Calculated properties

Within HSE06@PBE, a (010) slab of Ga₂AsN in Cm (t_film = 5.3 Å) is found to have an ionization potential (IP) of 5.92 eV.
Within PBEsol, a neutral missing Cd atom (VCd) in CdPbSe₂ in R-3m (28-atom host supercell, chemical potentials taken from the elemental phases) is found to have an E_f of 1.84 eV.
Within PBEsol, a (100) slab of In₂BAlN₄ in I-4 (t_film = 4.6 Å) is found to have a surface energy σ of 1.70 J/m^2.
A (110) slab of rock-salt LuS (t_film = 5.6 Å) was studied in WC (remark: doubtful), where its average DOS within approximately ±0.2 eV of the Fermi level equals 0.621 states/eV per atom.
Within PBEsol, AlInGaAs3 in P1 is found to have an average distance from Al to its 4 nearest neighbors of 2.464 Å.
A 2D slab of BN in P-6m2 (1 monolayer) was studied in PBEsol, where its calculated lowest direct band-gap energy E_dir equals 4.635 eV. When BN (hexagonal (h-BN), P63/mmc) is measured, the smallest direct gap is 6.45 eV (film, doped, 300 K, photocurrent excitation spectroscopy).
A substitutional Ga impurity at the Si site (GaSi) (site 1 of 2) in ordered Hf₀.₅Ti₀.₅SiC₂ in P3m1 (1 out of 8) was studied in PET-MAD-S 1.6+D3(BJ) (machine-learned potential), where its ΔE_sub equals 1.55 eV.
Within PBE, a (11-20) slab of ordered Cd₀.₅Hg₀.₅S₀.₅Te₀.₅ in R3m (t_film = 4.5 Å) is found to have an electron affinity χ of 3.97 eV.
Within PBEsol, a (100) slab of PtBaSi₃ in I4mm (t_film = 4.4 Å) is found to have a surface energy σ of 0.97 J/m^2.
ordered Mg₀.₆₂₅Zn₀.₃₇₅Se₀.₇₅Te₀.₂₅ in P1 was studied in TASK (remark: doubtful), where its hole effective mass (harmonic mean over directions) equals 0.549 m₀.
Within PBEsol, BaSrRh4Ge4 in C2/m is found to have a closest atom–atom distance of 2.423 Å.
Within PBE, NbScO₄ in I4₁/a is found to have a formation enthalpy of -3.05 eV per atom.